A (11-20)-oriented film of ScInN<sub>2</sub> (about 8 Å thick ({110} on the underlying cubic axes)) was studied in PBE, where its conduction band minimum below the vacuum level equals 3.85 eV.
When MgAuSn (F-43m) is measured, a = 6.41 Å (diffraction). Within PBEsol, half-Heusler MgAuSn is found to have a lattice parameter along the a axis of 6.419 Å.
In the lab, BN (hexagonal (layered), P63/mmc) shows a smallest direct gap of 6.42 eV (film, 300 K, photocurrent excitation spectroscopy). w-BN (P6<sub>3</sub>mc) was studied in PBE, where its computed minimum direct energy gap equals 8.309 eV.
Within PBEsol, aluminum at the gallium position in Ga<sub>4</sub>AsN<sub>3</sub> (P-43m) (1 in 16) is found to have a substitution energy E<sub>sub</sub> of -1.26 eV.